Calculated properties

Task: estimate the PET-OMAD-S (machine-learned potential) result for Ga8As5Sb3 (Cm) (+1.5% uniaxial strain along [001], other dimensions held).
Answer: strain energy 1.753 meV atom⁻¹ and axial stress under uniaxial loading (tensile positive) 1.513 GPa

Task: estimate the PBEsol result for Mn3TeO6 (manganese orthotellurate) (R-3) ((11-20) biaxial strain, ε = -0.75%) (remark: not the ground state).
Answer: mean atomic volume 11.9 Å³/atom
Measurements on unstrained Mn3TeO6 (R-3) find a volume of 12.11 Å³/atom (293 K, diffraction).

Task: estimate the LAK result for Pr2O3 (P-3m1).
Answer: formation energy per atom -3.79 eV per atom
Experimentally, it has a formation enthalpy of -1820 kJ/mol (A-type (hexagonal), 298.15 K).

Task: estimate the PBE result for HfSnSi2O8 (I-4m2).
Answer: bulk modulus K 195 GPa

Q: What does PBEsol give for NbAlCoNi (Pmmm)?
A: The computed bandgap is 0.00 eV.

Q: What does PBEsol give for LaScTa2O8 (Cm) (+2% strain along the [100] axis, no transverse cell relaxation)?
A: The electron band mass is 1.53 m₀.

Q: What does PBE give for PbTi2SnO6 (P4/mmm) (at a pressure of 6 GPa)?
A: The mean atomic volume is 12.0 Å³/atom.

Q: What does PBEsol give for CaAg3 (I4/mmm)?
A: The formation energy per atom is -0.18 eV per atom.

Q: What does MACE-MPA-0 (machine-learned potential) give for a sheet of GeSSe (-2% biaxial strain in its plane)?
A: The strain energy is 9.495 meV atom⁻¹ and the average in-plane stress σ2D (+ tensile, − compressive) is -2.283 N/m.

Q: What does AM05+U give for VCuBr2F (P2/m)?
A: The largest atomic spin magnetic moment is 2.715 μB.

Task: estimate the revPBE result for InCu2Sb (P-6m2).
Answer: computed bandgap 0.00 eV

Q: What does WC give for Na3GaF6 (sodium hexafluorogallate) (Fm-3m)?
A: The electron band mass is 0.56 m₀.

Q: What does HSE06 give for Rb2S3 (rubidium trisulfide) (Cmc21) (with the lattice vectors of Cs2S3)?
A: The computed bandgap is 2.39 eV.

Q: What does PBE give for TiMoN2 (P63/mmc) ((0001) biaxial strain, ε = +2%)?
A: The computed bandgap is 0.00 eV.

Q: What does PBE+U give for SrCeO3 (strontium cerate) (P3m1) ((0001) biaxial strain, ε = -4.5%)?
A: The mean atomic volume is 15.0 Å³/atom.

Q: What does PET-OMat-S (machine-learned potential) give for Hf2AgIn (P4mm)?
A: The lowest ω_opt(Γ) (< 0 if imaginary) is 75.47 cm⁻¹.

Task: estimate the GFN1-xTB (tight binding) result for PbSi5Ge5C (Cm) (remark: without LO-TO splitting).
Answer: ω_max(Γ) 735 cm⁻¹

Task: estimate the PET-OMAD-S (machine-learned potential) result for Ba2ZrHfO6 (P4/mmm) (at 10 GPa).
Answer: mean atomic volume 13.7 Å³/atom

Task: estimate the rev-vdW-DF2 result for PdAsSe (Immm) (at a pressure of 10 GPa).
Answer: electronic DOS in a window of about ±0.2 eV centered on the Fermi energy 0.525 states/eV per atom

Q: What does PBEsol give for NbWAsP3 (Cm) (at a pressure of 8 GPa)?
A: The electronic DOS in a window of about ±0.2 eV centered on the Fermi energy is 0.373 states/eV per atom.

Q: What does PBEsol give for ordered Ba0.5Sr0.5Hf0.5Ti0.5O3 (Pmmm)?
A: The formation energy per atom is -3.37 eV per atom.

Task: estimate the PW91 result for YGaAlN3 (P21) (+2.4% uniaxial strain along [010]).
Answer: computed bandgap 2.67 eV

Task: estimate the LDA result for BiTe (bismuth monotelluride) (F-43m) (remark: doubtful: it includes the strain energy of another functional's geometry).
Answer: formation energy per atom 0.33 eV per atom
When BiTe (P-3m1) is measured, the formation enthalpy is -34 kJ/mol (298 K, EMF of concentration cells).

Q: What does r²SCAN give for RbWO3 (Pm-3m)?
A: The formation energy per atom is -2.22 eV per atom.